Formula & Functional & Mean atomic volume [Å³ per atom] & expt. \\
\hline
NaCl-type TlBr & r2SCAN+rVV10 & 36.1 & TlBr (Pm-3m): volume = 31.52 Å³/atom (diffraction) \\